Computed values

Formula & Space group & System & Functional & Remark & Result & measured \\
\hline
chalcopyrite CdGeP2 & I-42d & - & DFT-PBEsol & - & theoretical smallest direct gap 0.797 eV & band gap 1.72 eV (chalcopyrite, 298 K, direct) \\
cubic perovskite KOsO3 & - & - & PET-OMat-S (machine-learned potential) & - & shear modulus (Hill average) 94.51 GPa; Young's modulus (Hill average) 241.7 GPa; elastic constant C11 330.9 GPa; elastic constant C12 107.5 GPa; elastic constant C44 84.53 GPa; Poisson's ratio (Hill average) 0.279 & - \\
rhombohedral Ge3Si4 & R-3m, rhombohedral & - & DFT-HSE06 & doubtful: it includes the strain energy of another functional's geometry & formation energy 0.48 eV per atom & - \\
monoclinic La2NiGaO6 & C2/m, monoclinic & ferromagnetic order & DFT-PBEsol & - & magnetic moment 0.10 μB per atom & - \\
tetragonal Ir5CoAl4 & P4/mmm, tetragonal & - & PET-OMat-S (machine-learned potential) & without LO-TO splitting & highest zone-center phonon 424 cm⁻¹ & - \\
hexagonal RbTiBr3 & P63/mmc, hexagonal & biaxially strained by -1.6% in the (11-20) plane & DFT-r2SCAN & doubtful & spin polarisation near the Fermi level 78.98 % & - \\
Zr3Fe2Cu & P4/mmm & - & DFT-PBEsol & - & density of states within about 0.2 eV of the Fermi level 0.731 states/eV per atom & - \\
orthorhombic BiN2F5 & Immm, orthorhombic & - & r²SCAN+D3(BJ) & - & formation energy -1.44 eV per atom & - \\
cubic NiNb & Pm-3m, cubic & - & PBEsol+DMFT & - & largest lasting moment of a d shell in the paramagnet 0.207 μB; largest instantaneous moment of a d shell 1.778 μB; mass enhancement of the quasiparticles 1.346 & - \\
tetragonal CaRhN & P42/mmc, tetragonal & - & r²SCAN-L & - & volume 16.3 Å³ per atom & - \\
FrAgCu2S2 & C2/m & - & DSH & - & theoretical smallest direct gap 3.921 eV & - \\
ReMoS4 & - & isolated sheet & DFT (LDA) & - & density of states within about 0.2 eV of the Fermi level 0.600 states/eV per atom & - \\
monoclinic RhSn & C2/m, monoclinic & - & PET-MAD-S 1.6 (machine-learned potential) & - & volume 17.3 Å³ per atom & RhSn (P213): volume 16.90 Å³/atom (diffraction) \\
tetragonal AuCu2AsSe4 & P-42m, tetragonal & - & DFT-r2SCAN & - & formation energy 0.05 eV per atom & - \\
orthorhombic Bi2WO6 & Aea2, orthorhombic & biaxially strained by -1% in the (100) plane & MACE-MPA-0 (machine-learned potential) & - & volume 14.4 Å³ per atom & unstrained Bi2WO6 (Pca21): volume 13.55 Å³/atom (diffraction) \\
tetragonal Mn2C & I4/mcm, tetragonal & - & PBEsol+DMFT & - & largest lasting moment of a d shell in the paramagnet 0.525 μB; largest instantaneous moment of a d shell 2.013 μB; mass enhancement of the quasiparticles 1.629 & - \\
monoclinic HfZrS3Se & Pm, monoclinic & - & rev-vdW-DF2 & doubtful: two programs disagree under rev-vdW-DF2 & hole mass (harmonic mean over directions) 0.421 m_e & - \\
BaPbUCoO6 & P4/nmm & - & SevenNet-0 (machine-learned potential) & - & shear modulus (Hill average) 42.29 GPa; Young's modulus (Hill average) 107.2 GPa; highest zone-centre vibration of the computed cell 740.7 cm⁻¹; energy relative to the F-43m order 24.94 meV/atom; Poisson's ratio (Hill average) 0.267; longitudinal speed of sound in a polycrystal 4.086 km/s & - \\
tetragonal MgHfTiAg & P4mm, tetragonal & - & RPA@r²SCAN & - & formation energy -0.06 eV per atom & - \\
trigonal Ni7Cu2 & P-31m, trigonal & - & PET-OMat-S (machine-learned potential) & - & volume 11.0 Å³ per atom & - \\
orthorhombic Mg2Sn2PAs3 & Amm2, orthorhombic & - & DFT-r2SCAN & - & theoretical band gap 0.00 eV & - \\
Sn3GeC10 & R3m & - & DFT-PBEsol & - & formation energy 1.27 eV per atom & - \\
monoclinic Co2Pt & C2/m, monoclinic & moments aligned in the same direction & DFT-PBEsol & - & largest spin moment on one atom 1.774 μB; density of states within about 0.4 eV of the Fermi level 0.999 states/eV per atom; spin polarisation near the Fermi level -56.17 % & - \\
orthorhombic TaCo6Ti5 & Cmmm, orthorhombic & P = 10 GPa & EAM (force field) & - & volume 13.3 Å³ per atom & - \\